DFT results

Crystal & Space group & System & Theory & Remark & Result & observed \\
\hline
Sc3CsO5 & Pmmm & nonmagnetic calculation & r²SCAN+rVV10 & - & volume per atom 14.6 A^3/atom & - \\
Cd2OsO6 & P42/mnm & - & r²SCAN & - & E_f -1.05 eV atom⁻¹ & - \\
MoNb2TiC4 & P2_1/m & (001) facet & the study of adsorption in HSE06+D4 (starting from r²SCAN's structures) & - & HSE06+D4 adsorption energy of hydrogen 0.22 eV & - \\
Al8GaAu3 & Pm-3m & - & r²SCAN & - & shear modulus G 52 GPa; E-modulus 134 GPa & - \\
Al4Cu3Co & P4/mmm & - & r²SCAN & - & bulk modulus B0 147 GPa & - \\
ordered Ge0.75Si0.25 & P3m1 & (01-11) facet & r²SCAN+rVV10 & may be polar & E_surf 1.39 J m⁻² & - \\
NbCa4Li10NaSi4S20 & I222 & (100) facet & HSE06, as a correction to r²SCAN+rVV10 & from the mean of two faces 0.3 eV apart & HSE06 E_vac − E_VBM at the most stable surface 6.97 eV; electron affinity (EA) from the HSE06 hybrid functional 4.49 eV & - \\
AlFeIr2 & Fm-3m & - & r²SCAN & - & volume per atom 13.5 A^3/atom & - \\
Zr(CO3)(OH)2 & P2_1 & - & HSE & - & theoretical direct band gap 5.93 eV & - \\
Co8W8Si7 & Pm & nonmagnetic calculation & r²SCAN & - & E_f -0.20 eV atom⁻¹ & - \\
AuTi2N MAX phase & - & nonmagnetic calculation & r²SCAN & - & calculated density 9.55 g/cm³; atomization energy per atom 5.60 eV atom⁻¹; Fermi-level density of states 0.368 per eV per atom & - \\
ThTe3 & P2_1/m & - & r²SCAN+rVV10 & - & calculated density 7.15 g/cm³; E_compound − E_competing phases -24 meV/atom; atomization energy per atom 4.61 eV atom⁻¹ & density = 7.44 g/cm³ (ZrSe3 type, monoclinic, X-ray density, X-ray diffraction) \\
LiKSi10O21 & P2/c & element: Si & an NMR calculation (GIPAW in r²SCAN-L, calibrated on measured shifts) & - & average ²⁹Si chemical shift -110 ppm & - \\
Fe3CoAlSi3 & R3 & - & HSE & - & theoretical band gap Eg 0.00 eV & - \\
CuTi3O & Cmcm & (010) facet & r²SCAN & - & E_surf 2.03 J m⁻² & - \\
Ta2Ti2C3 & C2/m & - & r²SCAN & - & volume per atom 12.1 A^3/atom & - \\
RbNaLiAlAs2 & Pbcm & - & HSE06+D3 & - & E_f -0.76 eV atom⁻¹ & - \\
bronze-phase TiO2 & - & - & r²SCAN+U+rVV10 & - & mean specific surface energy of the Wulff polyhedron 0.98 J m⁻²; dominant facet family's share of the equilibrium crystal shape (ECS) area 33 %; Wulff shape flatness 1.07; crystal elongation from the Wulff construction 1.29; Wadell sphericity of the Wulff polyhedron 0.87; E_f of a 5 nm nanoparticle -3.187 eV atom⁻¹ & TiO2 (rutile, P42/mnm): mean surface energy = 2.2 J/m² (surface enthalpy) \\
Co21Nb2C6 & Fm-3m & - & GGA-PBEsol & - & theoretical band gap Eg 0.00 eV & - \\
Nb8Sr3RbO16 & P2_1/m & - & r²SCAN & - & magnetic moment 0.00 μB/atom & - \\
InLa3O6 & R-3 & - & r²SCAN & - & magnetic moment 0.00 μB/atom & - \\
ZrTaBC & Cmcm & (111) surface, slab: large & the study of adsorption in BEEF-vdW (on RPBE's structures) & - & Bayesian error estimate for the CO adsorption energy (BEEF-vdW) 0.32 eV & - \\
Al3CoNb2 & Cmcm & - & r²SCAN & - & average energy of a set of vacancies 2.51 eV & - \\
CdPbI4 & I4_1/a & - & r²SCAN+rVV10 & - & E_f -0.66 eV atom⁻¹ & - \\
Na4CaScP3O12 & R3c & - & HSE & - & theoretical band gap Eg 6.34 eV & - \\
Ir2LuB2 & I4/mmm & - & GGA-PBEsol & - & shear modulus G 129 GPa; E-modulus 315 GPa & - \\
Al2CdSeS3 & Pnma & substitutional P impurity at the S site (PS) & r²SCAN, against HSE06's band edges & - & dopant acceptor level above the VBM 0.67 eV; ionization energy of the deepest defect level, measured from the nearer band edge 0.67 eV & - \\
CuNi2Co2 & I4/mmm & - & r²SCAN & - & magnetic moment 0.98 μB/atom & - \\
stannite ZnAg2SiS4 & - & - & r²SCAN+rVV10 & - & calculated density 4.44 g/cm³; atomization energy per atom 3.71 eV atom⁻¹ & ZnAg2SiS4 (monoclinic, Pc): density = 4.366 g/cm³ (calculated from X-ray cell) \\
Ga2TeSe & R3m & - & HSE & - & theoretical direct band gap 1.41 eV; theoretical band gap with SOC 1.31 eV & GaTe0.5Se0.5 (alloy, monoclinic, C2/m): band gap = 1.8 eV (nanostructure, photoluminescence) \\
Ga2MgLuSrSe6F & P312 & (11-24) facet & r²SCAN+rVV10 & - & E_surf 0.59 J m⁻² & - \\
AlFe4Si3 & R3 & (10-11) facet & r²SCAN & - & E_surf 2.02 J m⁻² & - \\